Calculated properties

Ca4SnPbO8 (P2/m)
functional: MACE-MPA-0 (machine-learned potential)
transverse sound velocity v_t of the polycrystalline aggregate: 3.255 km s⁻¹
Debye temperature from elastic constants: 449.2 K

Cd1 Hg1 S4 Zn2 (P3m1), (11-20) surface plane, film thickness 9.8 Å
functional: HSE06@PBE
calculated direct band gap: 2.556 eV

ordered Sn0.75Si0.25S2, Bi substitutional on Sn (Bi_Sn) (site 2 of 2) in a sheet, substituted fraction x = 1/6
functional: optB86b-vdW
remark: doubtful: it includes the strain energy of another functional's geometry
substitutional energy: 1.27 eV

HfWO4 (P-1)
functional: GGA-PBE
lowest zone-center optical phonon frequency (negative if imaginary): 115.8 1/cm

MoW3Se8, sheet
functional: GGA-PBEsol
VBM depth below vacuum: 5.19 eV

m-ZrO2, (001) surface plane, film thickness 5.3 Å
functional: GGA-PBE
calculated E_gap: 3.94 eV
observed: bulk ZrO2 (P21/c): band gap = 5.5 eV

In1 Sb1, (110)-oriented film, thickness: approx. 9 Å
functional: HSE06@PBE
calculated E_gap: 1.15 eV

Ag1 As2 Co1 Sr1 (P4/nmm), (100) surface plane, film thickness 8.7 Å
functional: vdW-DF-C09
near-Fermi-level density of states (DOS, window half-width ≈ 0.2 eV): 0.692 states/eV per atom

S1 Se1 Sn1 (P63mc), free-standing 2D crystal, layer count 2
functional: LDA
energy of cleavage: 0.20 J m-2

S4 Sn1 V1 (P2/m), free-standing 2D crystal, layer count 2
functional: PBE+D3(BJ)
energy of cleavage: 0.43 J m-2

tetragonal SrHfO3 (I4/mcm), (100) surface plane, film thickness 11.4 Å
functional: r²SCAN
remark: doubtful: it includes the strain energy of another functional's geometry
surface formation energy: 1.43 J m-2

Hg2 Te3 Zn1 (P1), Sb substitutional on Te (Sb_Te) (site 3 of 6), substituted fraction x = 1/12
functional: PET-OMAD-S (machine-learned potential)
substitutional energy: 0.92 eV